Formula & Space group & System & Method & Remark & Calculated band-gap energy [eV] & experiment \\
\hline
AuTlO2 & R-3m, rhombohedral & - & r²SCAN & - & 0.0 & - \\
Bi(N3)3 & P-1 & - & DD-RSH-CAM with spin-orbit coupling & - & 3.2 & - \\
Nb3CsO8 & P21/m, monoclinic & - & DD-RSH-CAM with spin-orbit coupling & - & 6.7 & - \\
Hg5Br2 & C2/c & - & HSE06 & - & 1.0 & - \\
Mn2BaO4 & P21/c, monoclinic & - & HSE06 & - & 4.0 & - \\
Al5Mn6Ti & Immm, orthorhombic & - & r²SCAN & - & 0.0 & - \\
barium metaniobate & Pmma, orthorhombic & - & r²SCAN & - & 2.3 & BaNb2O6 (C2221): band gap 3.84 eV (powder, diffuse reflectance) \\
In8Bi7PrO24 & P1, triclinic & - & r2SCANh & 4f levels left out & 4.1 & - \\
Mo7RuS16 & Amm2, orthorhombic & - & HSE06 & - & 0.8 & - \\
SnZr26O54 & R-3m, rhombohedral & - & HSE06 & - & 4.9 & - \\
RhBi5Ag18Se18 & P1, triclinic & - & HSE06 & - & 0.3 & - \\
CrAlMgS4 & Imma, orthorhombic & - & HSE06 & - & 2.8 & - \\
SrAs2 & P21/m, monoclinic & - & r2SCAN+rVV10 & - & 0.0 & - \\
SnPbS2 & Pmc21, orthorhombic & - & HSE06 & - & 1.2 & SnPbS2 (Pnma): optical gap 1.05 eV \\
ordered Mg0.25Cd0.75S & Pmn21, orthorhombic & - & r²SCAN & - & 2.2 & - \\
Y2AgTe & Cmcm & - & HSE06 & - & 0.0 & - \\
Al2GaInO6 & C2/c, monoclinic & - & HSE06 & - & 3.6 & - \\
Mg3CdTe4 & P-43m & - & DD-r2SCANH with spin-orbit coupling & - & 3.1 & Mg3CdTe4 (alloy, F-43m): band gap 2.8 eV (film) \\
AlZnAsSe & R3m, rhombohedral & - & an optimally tuned hybrid with spin-orbit coupling & - & 2.7 & - \\
Ti32C16ON16 & R3m, rhombohedral & no spin & r²SCAN & - & 0.0 & - \\
BST 50/50 & I4mm, tetragonal & - & HSE06 & - & 3.4 & BaSrTi2O6 (alloy, Pm-3m): band gap 3.46 eV (film, optical absorption edge) \\
Ga2AlAsSe3 & Cm & start: r²SCAN & GW (G₀W₀@r2SCAN) & - & 1.7 & - \\
inverse spinel magnesium ferrite & Imma, orthorhombic & - & HSE06 & - & 2.7 & - \\
AlV & Cmmm, orthorhombic & no spin & r²SCAN & - & 0.0 & - \\